First-principles data

With PBE+D3(BJ), we obtain for matlockite-type bismuthyl chloride (+3% uniaxial strain parallel to [110]) an average volume per atom of 18.8 A^3/atom. As measured, unstrained BiOCl (P4/nmm) has a volume of 18.52 Å³/atom (diffraction).
With r²SCAN, we obtain for tetragonal YScInN3 [I4mm] (-2% (100) biaxial strain) a hole eff. mass (directional harmonic avg.) of 0.420 m₀, an energy difference ΔE with respect to the unstrained lattice of 13.14 meV/atom and an average in-plane stress (tensile positive) of -8.358 GPa.
Calculations on orthorhombic indium monobromide (InBr) [Cmcm] (uniaxially strained by +2% along [100], zero transverse strain) with rev-vdW-DF2 (remark: without LO-TO splitting) yield a highest-frequency Γ mode without LO–TO splitting of 95 cm-1.
Calculations on orthorhombic ordered SnS0.5Se0.5 [Pmn21] (external pressure of 1.5 GPa) with PBE0@PBE yield a computed band gap of 1.55 eV.
Calculations on trigonal Pt2Al3 [P-3m1] (-2.4% biaxial strain parallel to (0001), zero out-of-plane strain) with MEAM (force field) (remark: without LO-TO splitting) yield a highest-frequency Γ mode without LO–TO splitting of 473 cm-1.
With GGA-PBE, we obtain for trigonal ScYAlN3 [P3m1] a hole eff. mass (directional harmonic avg.) of 0.423 m₀, a Hill shear modulus of 109.5 GPa, a VRH-averaged elastic modulus E of 275.6 GPa, a c11 of 348.3 GPa and a c12 of 126.7 GPa.
With GGA-PBEsol, we obtain for a sheet of VPBr (+1% biaxial strain in its plane) (remark: doubtful) a work function φ of 4.16 eV.
Calculations on hexagonal zirconium(III) nitride (ZrN) [P63/mmc] with MS2 (remark: doubtful) yield a mean Fermi speed of 4.713 10⁵ m/s.
Calculations on rock-salt vanadium(III) nitride [Fm-3m] with GGA-PBEsol yield a density of states N(E) averaged over approximately EF ± 0.2 eV of 0.862 states/eV per atom.
Calculations on orthorhombic Sr2HfTiO6 [Amm2] (-0.8% (010) biaxial strain) with GGA-PBEsol yield a me* of 1.78 m₀.
Calculations on orthorhombic PbCd2S3 [Cmmm] with PBE+rVV10L (remark: doubtful: it includes the strain energy of another functional's geometry) yield a ΔEf of -0.32 eV atom⁻¹.
Calculations on triclinic MnZrSiO5 [P-1] with PBE+U yield a maximum spin magnetic moment on a single atom of 4.620 μ_B.
With LDA, we obtain for trigonal Nb3MoS7Se [P3m1] (+1.5% biaxial strain parallel to (0001), zero out-of-plane strain) (remark: doubtful) a density of states N(E) averaged over approximately EF ± 0.4 eV of 0.544 states/eV per atom.
With HSE06, we obtain for Al2SbP [R3m] a computed minimum direct band gap of 1.111 eV.
With GGA-PBE, we obtain for layered perovskite SRO214 (-1.6% (001) biaxial strain) an εzz (z normal to the (001) plane) of 1.013 %.
Calculations on monoclinic ordered Ge1.5Si1.5N4 [Pm] (external pressure of 2 GPa) with revPBE yield a computed minimum direct band gap of 3.531 eV.